| Formula | Space group | Method | Remark | Result | experiment |
|---|---|---|---|---|---|
| NdGaO₃ | Pnma | DFT (r2SCAN) | 4f levels left out | calculated minimum direct energy gap 4.68 eV | smallest direct gap = 6.29 eV (generalized ellipsometry) |
| double perovskite Ba₂ZnWO₆ | - | hybrid DFT (HSE06) | - | calculated minimum direct energy gap 4.56 eV | - |
| Ca₂HfO₄ | Pbam | r²SCAN+rVV10 | - | calculated minimum direct energy gap 4.32 eV | - |
| monoclinic HfO2 | P21/c | hybrid DFT (HSE06) | - | calculated minimum direct energy gap 5.79 eV; density 10.08 g/cm3; formation energy with respect to competing phases -378 meV atom⁻¹ | smallest direct gap = 5.61 eV (monoclinic, powder, 300 K, diffuse reflectance), density = 10.108 g/cm³ (monoclinic, baddeleyite type, 298 K, X-ray density) |
| In₇Te₁₀ | R32 | hybrid DFT (HSE06) | - | calculated minimum direct energy gap 1.74 eV; calculated electronic band gap Eg with SOC included 1.59 eV | - |
| PbTi₂SnO₆ | Amm2 | DFT (r2SCAN) | - | calculated minimum direct energy gap 1.59 eV | - |
| ordered Hg₀.₂₅Zn₀.₇₅O | Pmn2₁ | hybrid DFT (HSE06) | - | calculated minimum direct energy gap 1.23 eV; calculated electronic band gap Eg with SOC included 1.22 eV | - |
| B4 MgS | - | hybrid DFT (HSE06) | - | calculated minimum direct energy gap 4.59 eV | - |
| K₂TeBr₂Cl₄ | I4/m | hybrid DFT (HSE06) | - | calculated minimum direct energy gap 3.34 eV | - |
| ZrCuSiAs-type LaMnAsO | P4/nmm | hybrid DFT (HSE06) | - | calculated minimum direct energy gap 1.77 eV | band gap = 1.0 eV (approximate) |
| AgAlTeS | I2₁2₁2₁ | hybrid DFT (HSE06) | - | calculated minimum direct energy gap 2.12 eV; calculated electronic band gap Eg with SOC included 1.90 eV | - |
| CdInAlO₄ | Cmcm | hybrid DFT (HSE06) | - | calculated minimum direct energy gap 3.04 eV; calculated electronic band gap Eg with SOC included 2.85 eV | - |
| CaCoOTe | P63mc | hybrid DFT (HSE06) | - | calculated minimum direct energy gap 2.01 eV | - |
| ScInS₃ | I4₁/amd | HSE06+D3 | - | calculated minimum direct energy gap 2.49 eV; calculated electronic band gap Eg with SOC included 2.46 eV; density 3.81 g/cm3; formation energy with respect to competing phases 37 meV atom⁻¹ | - |
| Ba₂GaSnN | P2₁/m | hybrid DFT (HSE06) | - | calculated minimum direct energy gap 0.64 eV; calculated electronic band gap Eg with SOC included 0.10 eV | - |
| Ag2InAlSe4 | I-4 | hybrid DFT (HSE06) | - | calculated minimum direct energy gap 1.58 eV; calculated electronic band gap Eg with SOC included 1.52 eV | - |